DFT results

Compound, Symmetry, System, Functional, Remark, Theoretical smallest direct gap [eV], experiment
HgCu2GeS2Te2, #5, +2% biaxial strain in the (010) plane, DFT (LDA), doubtful: the gap is so narrow that the bands may be crossed or inverted, 0.072, -
Tl2ZnF4, I4/mmm, -, DFT-HSE06, -, 4.795, -
rock salt magnesium telluride, -, at 1 GPa, DFT-HSE06, -, 3.100, "MgTe (zincblende, F-43m) at ambient pressure: band gap = 3.4 eV (direct, low temperature)"
trimagnesium dinitride (Mg3N2), #194, -, DFT-HSE06, -, 2.540, "Mg3N2 (anti-bixbyite, Ia-3): band gap = 2.8 eV"
Zn2YSbO6, #146, -, DFT-HSE06, -, 4.275, -
chalcopyrite beryllium silicon nitride, -, -, evGW0@r2SCAN, -, 5.234, -
NbCu3Se3Te, #160, -, DFT-HSE06, -, 2.519, -
high-temperature hexagonal barium aluminum oxide, -, "+1.5% uniaxial strain along [1-100], other dimensions held", DFT (LDA), -, 3.946, unstrained BaAl2O4 (P63): band gap = 5.8 eV (approximate)
InAl2PAs2, I-4m2, "-3% uniaxial strain along [110], other dimensions held", mBJ, -, 2.020, -
B1 potassium fluoride, -, -1.6% biaxial strain in the (111) plane, DFT-r2SCAN, -, 6.984, unstrained KF (Fm-3m): band gap = 10.8 eV
K2ClBr, P4/mmm, -, DFT-HSE06, -, 5.873, -
GaIn3P3As, #8, "+2.4% biaxial strain in the (001) plane, other dimensions held", evGW@r2SCAN, -, 0.832, -